First-principles data

crystal; space group; case; functional; remark; computed bandgap [eV]; experimental value
IrGe; Pnma, no. 62; -; rSCAN; -; 0.00; band gap = 0 eV (B13, MnP type, a metal, no gap)
SnSi8C; R3m; -2.4% uniaxial strain along [11-20], other dimensions held; hybrid DFT (HSE06); -; 0.00; -
wurtz-stannite CdCu2SiS4; -; under 7.5 GPa pressure; PBEsol+D3(BJ); -; 1.28; CdCu2SiS4 (orthorhombic, Pmn21) at ambient pressure: band gap = 2.45 eV
InPt6Sb; P4/mmm, no. 123; fixed Ni6InSb cell; DFT (PBEsol); -; 0.00; -
Pt2Si3; P63/mmc, no. 194; -; WC; -; 0.00; -
AgCo4W3; P3m1, no. 156; fixed Ti3Co4Ag cell; DFT (r2SCAN); -; 0.00; -
MoRePAs3; Cm, no. 8; -; HISS; -; 0.00; -
Mo2Ti; P63/mmc, no. 194; fixed TiCr2 cell; hybrid DFT (HSE06); -; 0.00; -
Pb2Hg2SeTe3; P-4m2; -; GW (G₀W₀@r2SCAN); -; 0.87; -
FeWB2; Pnma, no. 62; +2% [001] uniaxial strain, lateral dimensions fixed; DFT (r2SCAN); -; 0.00; -
HgCd2Te3; I4/mmm, no. 139; -; hybrid DFT (HSE06); -; 0.00; -
Sn2NiMgO6; R3, no. 146; magnetic ordering: ferromagnetic; hybrid DFT (HSE06); -; 3.60; -
ZnSb2O6; C2/m, no. 12; under 20 GPa pressure; DFT (PBEsol); -; 0.61; ZnSb2O6 (P42/mnm) at ambient pressure: band gap = 3.31 eV (single crystal, 295 K, UV-vis absorption edge)
TaV2Ge2; P4/mbm; +1% uniaxial strain along [100]; LDA (VWN); -; 0.00; -
AuNaTeSe2; C2/c, no. 15; -; hybrid DFT (HSE06); -; 1.24; -
Bi2VZr3Ta3; P-62m, no. 189; -; hybrid DFT (HSE06); -; 0.00; -
Ir7Pt; Fmm2; +3% uniaxial strain along [001]; DFT (r2SCAN); -; 0.00; -
RhAuGeS4; Imma, no. 74; -; hybrid DFT (HSE06); -; 1.35; -
ordered PbSnSe0.5S1.5; Cmmm, no. 65; uniaxially strained by +1% along [001]; HISS; -; 0.00; -
NiMnCo2Fe6; P4mm, no. 99; -; hybrid DFT (HSE06); doubtful: the cell isn't fully relaxed; 0.00; -
KGeVCl6; C2, no. 5; moments aligned ↑↑↓↓; SCAN0; -; 3.04; -
Ag2Co5Ir; Amm2, no. 38; uniaxially strained by -0.5% along [001]; hybrid DFT (HSE06); -; 0.00; -
ordered TaW0.5Mo0.5Se4; P-6m2, no. 187; uniaxially strained by -1.6% along [11-20]; HSE06+D3(BJ); -; 0.00; -
Ti6NbAl5; Cmmm; -; rMS-RPBEl; -; 0.00; -
ZnCa; Pm-3m, no. 221; -; vdW-DF3-opt2; -; 0.00; -
GaInZnO4; Imma, no. 74; -; DFT (r2SCAN); -; 2.26; GaInZnO4 (R-3m): band gap = 3.5 eV (single crystal)
CuZr2AsP; P3m1, no. 156; -; hybrid DFT (HSE06); -; 0.00; -
Al2CuNiIr; P3m1, no. 156; under 3 GPa pressure; hybrid DFT (HSE06); -; 0.00; -
PbCdAu2S3Te; Cm, no. 8; fixed Ag2CdPbS3Te cell; HISS; -; 0.00; -
TiMoSi2C4; P3m1; -; HISS; -; 0.00; -
ordered W0.25Mo0.75Se0.75Te1.25; P3m1, no. 156; -3% (0001) biaxial strain; rev-vdW-DF2; -; 0.26; -
SnV2; I4/mmm, no. 139; +3% (001) biaxial strain; BLYP; -; 0.00; -